DFT results

Cu3 Mg1 S3 Te1 in P3m1, no. 156 by DFT (r2SCAN) -> mean atomic volume 20 Å3/atom
Pd6SbTe2 in I4mm, -0.5% biaxial strain in the (001) plane by r²SCAN+rVV10 -> mean atomic volume 19 Å3/atom
Ni1 Ru7 in Fm-3m, no. 225 by DFT (r2SCAN) -> mean atomic volume 13 Å3/atom
Na2NiPbO4 in P2/m by DFT (r2SCAN) -> mean atomic volume 12 Å3/atom
Cd1 Na2 Se4 Si1 in I-42m, no. 121 by DFT (PBEsol) -> mean atomic volume 28 Å3/atom
Pt3 Sn1 in Fm-3m, no. 225 by DFT (PBEsol) -> mean atomic volume 16 Å3/atom [experiment: Pt3 Sn1 (Pm-3m): volume = 16.00 Å³/atom (diffraction)]
Ti2NbTe4 in C2/m, +1.5% biaxial strain in the (001) plane by PET-OMat-S (machine-learned potential) -> mean atomic volume 25 Å3/atom
In3 S6 Sc1 in R-3, no. 148, -0.5% biaxial strain in the (10-10) plane by DFT (r2SCAN) -> mean atomic volume 22 Å3/atom
Fe1 Ni6 Pt2 in C2/m, no. 12 by DFT (PBEsol) -> mean atomic volume 12 Å3/atom
HgAsSb in P3m1 by mBEEF -> mean atomic volume 26 Å3/atom
Cu4 Nb1 Ti4 W3 in P-1, no. 2 by DFT (PBEsol) -> mean atomic volume 14 Å3/atom
As2 Hf1 Sn2 Zr1 in Pmma, no. 51 by DFT (PBEsol) -> mean atomic volume 21 Å3/atom